Computed values

crystal	symmetry	system	method	remark	result	experiment
Fe3Ni4	C2/m, monoclinic	-	DFT-PBEsol	-	computed band gap 0.00 eV	-
LaLuTi2O6	I-42m	-	DFT-PBEsol	-	computed band gap 0.00 eV	-
ZnTiWO6	Cm	+1% uniaxial strain along [100]	DFT (LDA)	doubtful	hole mass (harmonic mean over directions) 1.774 m_e	-
LuMn2Si2	I4/mmm, tetragonal	-	MACE-MPA-0 (machine-learned potential)	-	volume 15.2 Å³ per atom	-
Rb4PtPd	R-3m, rhombohedral	-	DFT-PBEsol	-	density 4.420 g/cm³; mean distance to the nearest neighbour 3.369 Å; lattice constant a 5.548 Å; lattice constant c 27.20 Å; mean distance from the Rb site to its first shell of neighbours 3.611 Å	-
Li2Mg4CoAu	R-3m	-1.2% uniaxial strain along [0001]	DFT-r2SCAN	-	density of states within about 0.2 eV of the Fermi level 0.501 states/eV per atom	-
Zn3CSe	P3m1, trigonal	-	DFT-PBEsol	-	lattice constant a 3.633 Å; lattice constant c 6.421 Å; density 6.498 g/cm³; mean distance to the nearest neighbour 2.222 Å	-
ordered Sn0.5Si0.5O2	Pnc2, orthorhombic	+3.38% shear strain between [001] and [010]	DFT-PBE	-	energy relative to the unstrained cell 1.053 meV/atom; shear stress 0.966 GPa	-
WCr2N3	P-6m2, hexagonal	-	PET-OMat-S (machine-learned potential)	-	formation energy -0.45 eV per atom	-
Co	Fm-3m	-	DFT-PBE	-	density of states within about 0.2 eV of the Fermi level 1.145 states/eV per atom; mean Fermi velocity 3.829 10⁵ m/s; spin polarisation near the Fermi level -73.84 %; largest spin moment on one atom 1.701 μB	Co (cubic close-packed (fcc), nanocrystalline, Fm-3m): ordered moment 1.8 μB (film, 21.6 nm, for Co, 300 K, SQUID magnetometry)
Al3BN4	P3m1, trigonal	at 2 GPa	PET-OMat-S (machine-learned potential)	-	volume 9.4 Å³ per atom	-
GeSi13	R3, rhombohedral	-	DFT (LDA)	-	computed band gap 0.51 eV	-